Computed values

orthorhombic lead hafnium oxide (Amm2) (+2.4% (100) biaxial strain) was studied in r2SCAN, where its lattice parameter along the a axis equals 4.046 Å, its unit cell dimension b equals 5.968 Å, its unit-cell parameter c equals 6.067 Å, its mass per unit volume equals 9.832 g/cm³, its average nearest-neighbor distance equals 2.098 Å and its smallest first-neighbour distance of oxygen equals 2.022 Å.

Within PBEsol, tetragonal RbNaS (P4/nmm) is found to have a lattice parameter along the a axis of 4.649 Å, a unit-cell parameter c of 7.548 Å, a mass per unit volume of 2.860 g/cm³ and an average nearest-neighbor distance of 2.978 Å. Measurements on RbNaS (P4/nmm) find a = 4.711, c = 7.56 Å (anti-PbFCl).

tetragonal HfMoO5 (I4mm) was studied in PBEsol, where its lattice parameter along the a axis equals 5.258 Å, its unit-cell parameter c equals 9.646 Å, its mass per unit volume equals 4.414 g/cm³, its average nearest-neighbor distance equals 1.854 Å, its smallest first-neighbour distance of hafnium equals 1.981 Å and its d_max from Hf to its first coordination shell equals 2.013 Å.

Within r2SCAN, thortveitite-type indium digermanate (C2/m) (3 GPa) is found to have a lattice parameter along the a axis of 6.674 Å, a unit cell dimension b of 8.747 Å, a unit-cell parameter c of 4.924 Å, a mass per unit volume of 5.752 g/cm³, an average nearest-neighbor distance of 1.810 Å and a smallest first-neighbour distance of indium of 2.113 Å. Experiment gives In2Ge2O7 (C2/m) a = 6.647, b = 8.773, c = 4.918 Å (300 K, X-ray diffraction, on the paper's own axes).

hexagonal Mg4InCrO7 (P6_3/mmc) was studied in PBE+U, where its lattice parameter along the a axis equals 3.346 Å and its unit-cell parameter c equals 32.83 Å.

Within r2SCAN+D3(BJ), SiBr4 (P21/c) (-0.75% uniaxial strain along [001]) is found to have a lattice parameter along the a axis of 10.07 Å, a unit cell dimension b of 6.698 Å, a unit-cell parameter c of 10.09 Å, a mass per unit volume of 3.471 g/cm³, an average nearest-neighbor distance of 2.193 Å and a smallest first-neighbour distance of silicon of 2.192 Å. Experimentally, SiBr4 (P21/c) has a = 10.285, b = 6.763, c = 10.377 Å (single crystal, 271 K, single-crystal X-ray diffraction, on the paper's own axes). Experimentally, unstrained SiBr4 (phase not stated) has a density of 3.292 g/cm³ (194 K, solid).

Within PBE, MgGeN2 (P3m1) is found to have a lattice parameter along the a axis of 3.244 Å, a unit-cell parameter c of 5.409 Å, a mass per unit volume of 4.209 g/cm³, an average nearest-neighbor distance of 1.893 Å, a smallest first-neighbour distance of nitrogen of 1.774 Å and a d_max from N to its first coordination shell of 2.169 Å. As measured, MgGeN2 (Pna21) has a density of 4.41 g/cm³ (X-ray density, X-ray powder diffraction).

Within PBEsol, PtRh2Ni3Al6 (Pmm2) is found to have a lattice parameter along the a axis of 2.889 Å, a unit cell dimension b of 5.839 Å, a unit-cell parameter c of 9.042 Å, a mass per unit volume of 8.044 g/cm³, an average nearest-neighbor distance of 2.528 Å and a smallest first-neighbour distance of rhodium of 2.538 Å.